Simulation summary

DFT (PBEsol) gives intermetallic Co2PdNi3 (P3m1) (-3% biaxial strain in the (0001) plane) an average volume per atom of 10.8 Å^3/atom.
r2SCAN meta-GGA gives SnOS (P4/nmm) an average volume per atom of 16.2 Å^3/atom.
DFT (PBEsol) gives In3As2Sb (I-4m2) an average volume per atom of 30.1 Å^3/atom.
PET-OMat-S (machine-learned potential) predicts that HfTaNbZrO8 (Cmm2) has an average volume per atom of 12.6 Å^3/atom.
DFT (PBE) predicts that SrLi2Si2 (strontium lithium silicide) (I4/mmm) has an average volume per atom of 21.2 Å^3/atom.
MACE-MPA-0 (machine-learned potential) predicts that CuAuO2 (P-3m1) has an average volume per atom of 12.0 Å^3/atom.
r2SCAN+D4 gives Mg3SeTe2 (P3m1) (+1% biaxial strain in the (0001) plane) an average volume per atom of 31.1 Å^3/atom.
rev-vdW-DF2 gives ordered Sn0.25Ge0.75Se (Cm) an average volume per atom of 24.5 Å^3/atom.
PET-OMAD-S+D3(BJ) (machine-learned potential) predicts that Al6Te2Se3S (Cm) has an average volume per atom of 24.9 Å^3/atom.
DFT-LDA predicts that GeVCSn (R3m) has an average volume per atom of 17.0 Å^3/atom.
r2SCAN meta-GGA gives Nb2AlCN2 (I4mm) an average volume per atom of 10.3 Å^3/atom.
PBE+D2 gives silicon(IV) oxide (Ima2) an average volume per atom of 17.8 Å^3/atom. As measured, SiO2 (P3121) has a volume of 12.58 Å³/atom (diffraction).
r2SCAN meta-GGA gives trimolybdenum phosphide (I-42m) an average volume per atom of 14.5 Å^3/atom. Measurements on it find a volume of 14.46 Å³/atom (173 K, diffraction).
WC predicts that B2 YZn has an average volume per atom of 21.8 Å^3/atom. Experimentally, it has a volume of 22.90 Å³/atom (diffraction).
DFT (PBEsol) gives AgTiS2 (silver titanium sulfide) (C2/m) an average volume per atom of 18.3 Å^3/atom.
DFT (PBE) predicts that TiCr3Al2C2 (titanium chromium aluminum carbide) (P3m1) has an average volume per atom of 11.8 Å^3/atom.